Calculated properties

ordered In1.5Ga0.5NAs (P-4m2) | GGA-PBEsol | formation enthalpy: 0.06 eV atom⁻¹
YHf2Ta (Pmm2) | GGA-PBE | formation enthalpy: 0.22 eV atom⁻¹
ordered Ge0.1Si0.9 (R3m) | GGA-PBEsol (remark: doubtful: it includes the strain energy of another functional's geometry) | formation enthalpy: 0.01 eV atom⁻¹
ordered Zn0.5Cd0.5CO3 (R-3) | GGA-PBE (remark: doubtful: it includes the strain energy of another functional's geometry) | formation enthalpy: -1.39 eV atom⁻¹
NbSiC2 (P3m1), ordered, space group P3m1, 12% unlike pairs | optB88-vdW (remark: doubtful: it includes the strain energy of another functional's geometry) | formation enthalpy: -0.07 eV atom⁻¹
ordered HgS0.8Te0.2 (I-4m2) | DFT-LDA (remark: doubtful: it includes the strain energy of another functional's geometry) | formation enthalpy: -0.19 eV atom⁻¹
Ti3C2Si (P63/mmc) | r2SCAN meta-GGA | formation enthalpy: -0.97 eV atom⁻¹
NaAg2AsS4 (I-42m) | DFT-LDA | formation enthalpy: -0.37 eV atom⁻¹
NbTa2Si6 (C222) | MACE-MPA-0 (machine-learned potential) | formation enthalpy: -0.51 eV atom⁻¹
Ba3WS6 (Fm-3m) | rSCAN (remark: doubtful: it includes the strain energy of another functional's geometry) | formation enthalpy: -1.47 eV atom⁻¹
ordered Pt2Si0.5Ge0.5 (P-6m2) | GGA-PBE (remark: doubtful: it includes the strain energy of another functional's geometry) | formation enthalpy: -0.27 eV atom⁻¹
CsCl-type ScAg | GGA-PBE | formation enthalpy: -0.28 eV atom⁻¹ [observed: formation enthalpy -52.5 kJ/mol]
Li2PdAl (F-43m) | GGA-PBEsol | formation enthalpy: -0.51 eV atom⁻¹
As2GaAlN4 (P3m1) | GGA-PBE | formation enthalpy: 0.07 eV atom⁻¹
Sn3S2Se (C2/m), C2/m order | GGA-PBEsol | formation enthalpy: -0.46 eV atom⁻¹
Ge2InGaTe5 (P3m1) | GGA-PBEsol (remark: doubtful: it includes the strain energy of another functional's geometry) | formation enthalpy: -0.18 eV atom⁻¹
orthorhombic-I zirconia (Pbca) | GGA-PBEsol | formation enthalpy: -3.56 eV atom⁻¹ [observed: ZrO2 (baddeleyite, P21/c): formation enthalpy -1097.5 kJ/mol (298.15 K)]
TaW4Mo3 (Cmmm) | SCAN (remark: doubtful: it includes the strain energy of another functional's geometry) | formation enthalpy: -0.04 eV atom⁻¹
CsScHf2O6 (P4/mmm) | GGA-PBE | formation enthalpy: -2.90 eV atom⁻¹
tin dioxide (P3221) | DFT-LDA (remark: doubtful: it includes the strain energy of another functional's geometry) | formation enthalpy: -1.49 eV atom⁻¹ [observed: SnO2 (tetragonal, P42/mnm): formation enthalpy -580.7 kJ/mol (298 K)]
ordered Ta0.5Nb0.5C (C2/m) | r2SCAN meta-GGA | formation enthalpy: -0.72 eV atom⁻¹
Pb6ZnSe7 (R-3m) | BLYP (remark: doubtful: it includes the strain energy of another functional's geometry) | formation enthalpy: -0.54 eV atom⁻¹
Ag2CuIn (Pmn21) | r2SCAN meta-GGA | formation enthalpy: 0.01 eV atom⁻¹
TiTaO4 (Cmmm) | GGA-PBEsol | formation enthalpy: -2.94 eV atom⁻¹